Simulation summary

At the GW (G₀W₀@PBE) level, Ba2OTe (R-3m) shows a calculated lowest direct band-gap energy E_dir of 2.623 eV. In the lab, Ba2OTe (P4/nmm) shows an optical gap of 2.93 eV (for light polarised perpendicular to c, at an unstated temperature, by optical absorption, on a thin flake of a single crystal). At the DFT-PBEsol level, CsRbAg4I6 (Amm2) (+2.4% uniaxial strain along [010]) shows a calculated lowest direct band-gap energy E_dir of 2.216 eV. At the r2SCANh level, SnCdCe2O6 (R3) shows a calculated lowest direct band-gap energy E_dir of 1.496 eV. According to HSE06@PBE, bismuth oxyselenide (I4/mmm) (+3% axial strain in the [001] direction) has a calculated lowest direct band-gap energy E_dir of 2.307 eV.